{"compound": "TiMoN", "space_group": "I-4m2, No. 119", "system": "(100)-oriented surface, 6.4 Å film", "method": "LDA", "remark": "doubtful: it includes the strain energy of another functional's geometry", "surface energy [J/m2]": 2.39}
{"compound": "lead dichloride", "system": "Te at the Cl position in a sheet, 12.5% Te", "method": "HSE06", "remark": "doubtful", "electron affinity [eV]": 6.28}
{"compound": "HfTaSe₄", "space_group": "P2/m, No. 10", "system": "2D sheet, 4 layers", "method": "PBE+D3(BJ)", "calculated band gap [eV]": 0.00}
{"compound": "MgScB₄", "space_group": "Pmmm, No. 47", "system": "neutral antisite Sc on the Mg sublattice, 24-atom cell", "method": "PBEsol", "mean outward shift of the defect site's first shell of neighbours [Å]": -0.018, "largest shift of a host atom [Å]": 0.031}
{"compound": "B₂NP", "space_group": "R3m, No. 160", "system": "(11-20)-oriented surface, 8.7 Å film", "method": "PBE", "electron affinity [eV]": 4.58}
{"compound": "HfZrTi2O8", "space_group": "I-4m2", "system": "(100) surface, 6.8 Å film", "method": "PBEsol", "ionization energy [eV]": 7.20}
{"compound": "YNbO4", "space_group": "P2/c", "system": "(001) surface, 7.9 Å film", "method": "PBE", "electron affinity [eV]": 3.41}
{"compound": "H₄CdZnO₄", "space_group": "P2/m, No. 10", "system": "neutral O-site vacancy (1-fold site), 30-atom cell, from the pure elements", "method": "rev-vdW-DF2", "defect formation energy [eV]": 3.36}
{"compound": "gallium(III) arsenide", "system": "(110)-oriented surface, 12.1 Å film", "method": "HSEsol", "calculated band gap [eV]": 1.49, "experimental value": "bulk GaAs (zincblende, F-43m): band gap 1.42 eV (300 K, spectroscopic ellipsometry)"}
{"compound": "CdZn₂O₃", "space_group": "Cm, No. 8", "system": "Mn at the Zn position (site 4 of 4), 25% Mn", "method": "AM05+U", "net spin moment of the cell [μB]": 4.98, "largest spin moment on one atom [μB]": 4.525}
{"compound": "WMo₅", "space_group": "C2/m, No. 12", "method": "PBEsol", "density of states within about 0.2 eV of the Fermi level [states/eV per atom]": 0.577}
{"compound": "2H-WSSe", "space_group": "P6₃mc, No. 186", "system": "2D sheet, 3 layers", "method": "HSE06", "remark": "doubtful", "electron affinity [eV]": 3.27}
{"compound": "ZrVSi₂", "space_group": "Pmn2₁, No. 31", "method": "LDA", "lattice constant a [Å]": 3.667, "lattice constant b [Å]": 6.420, "lattice constant c [Å]": 5.032, "density [g/cm³]": 5.561, "mean distance to the nearest neighbour [Å]": 2.479, "shortest distance between two atoms [Å]": 2.404}
{"compound": "ordered Zr₀.₅Ti₀.₅Ge", "space_group": "Amm2, No. 38", "system": "(010)-oriented surface, 7.7 Å film", "method": "PBE", "surface energy [J/m2]": 1.49}
{"compound": "ordered InSe₀.₇₅S₀.₂₅", "space_group": "Cm, No. 8", "system": "2D sheet, 2 layers", "method": "PBE+D3(BJ)", "calculated band gap [eV]": 1.15}
{"compound": "fluorite-type cobalt disilicide", "space_group": "Fm-3m, No. 225", "system": "Ge at the Si position, 1 in 16", "method": "LDA", "density of states within about 0.4 eV of the Fermi level [states/eV per atom]": 0.378}
{"compound": "titanium orthosilicate", "space_group": "C2, No. 5", "method": "r2SCAN+SOC", "bulk modulus [GPa]": 14}
{"compound": "TaTi₂SnSe₈", "space_group": "P2/m, No. 10", "method": "r2SCAN", "density of states within about 0.4 eV of the Fermi level [states/eV per atom]": 0.295}
{"compound": "HfTi2VO8", "space_group": "Cmmm", "method": "r2SCAN", "largest spin moment on one atom [μB]": 0.967}
{"compound": "tetragonal lanthanum dicarbide", "system": "neutral O in an interstitial position, 24-atom cell", "method": "PBE", "density of states within about 0.4 eV of the Fermi level [states/eV per atom]": 0.272}
{"compound": "In₂SbBi", "space_group": "R3m, No. 160", "system": "(11-20)-oriented surface, 9.5 Å film", "method": "PBE", "electron affinity [eV]": 3.95}
{"compound": "Zr₄Ti₄N₅", "space_group": "P-4m2, No. 115", "method": "PET-MAD-S 1.6 (machine-learned potential)", "energy of formation [eV/atom]": -1.55}
{"compound": "indium(III) nitride", "system": "(11-20)-oriented surface, 5.4 Å film", "method": "PBE", "calculated smallest direct gap [eV]": 0.372, "experimental value": "bulk InN (P63mc): band gap 0.7 eV (approximate)"}
{"compound": "PtFe", "space_group": "R-3m", "system": "(10-10) surface, 6.3 Å film", "method": "PBE", "net moment [μB/atom]": 1.72}